Crystal; Symmetry; System; Method; Calculated smallest direct gap [eV]; experimental value
ordered Ge0.25Si0.75; P3m1, #156; under biaxial strain of +2.4% in the (0001) plane, other dimensions fixed; PBEsol; 0.294; -
HfSSe; P3m1; +0.5% biaxial strain in the (0001) plane; GW (G₀W₀@LDA); 2.345; -
CuAu-ordered InGaP2; P-4m2; -; PBE; 0.756; Ga0.5In0.5P (alloy, F-43m): band gap = 1.98 eV
CdCl2; R-3m, #166; under biaxial strain of +1% in the (0001) plane; r2SCAN+D3(BJ)-ATM; 4.263; unstrained CdCl2 (R-3m): band gap = 6.4 eV (single crystal, near-normal-incidence reflectance)